DFT results

[GGA-PBE] ordered InAs0.5Sb0.5 (P-4m2, no. 115) (remark: without LO-TO splitting): highest optical phonon frequency at Γ = 184 cm^-1
[DFT-LDA] TiRu2Al (P4/mmm, no. 123), +3% uniaxial strain along [001] (remark: without LO-TO splitting): highest optical phonon frequency at Γ = 343 cm^-1
[GGA-PBE] GaVC2 (P63mc, no. 186) (remark: without LO-TO splitting): highest optical phonon frequency at Γ = 824 cm^-1
[PBE+D3(BJ)] gallium(II) sulfide (GaS) (R3m, no. 160), on the lattice of GaSe (remark: without LO-TO splitting): highest optical phonon frequency at Γ = 332 cm^-1 [experiment: GaS (3-layer polytype, R3m): highest zone-centre phonon 358.7 cm⁻¹ (nanostructure, Raman)]
[MACE-MPA-0 (machine-learned potential)] ordered Al0.25In0.75Sb0.25P0.75 (R3m, no. 160) (remark: without LO-TO splitting): highest optical phonon frequency at Γ = 363 cm^-1
[GGA-PBE] rutile NiF2 (P42/mnm) (remark: not the ground state; without LO-TO splitting): highest optical phonon frequency at Γ = 487 cm^-1
[PBE+D3(BJ)] Sc2Se2Te (R3m, no. 160), -1% biaxial strain in the (0001) plane (remark: without LO-TO splitting): highest optical phonon frequency at Γ = 280 cm^-1
[GGA-PBEsol] cubic perovskite magnesium titanate (remark: without LO-TO splitting): highest optical phonon frequency at Γ = 643 cm^-1 [experiment: MgTiO3 (R-3): highest zone-centre phonon 714 cm⁻¹ (powder, 293 K, Raman spectroscopy)]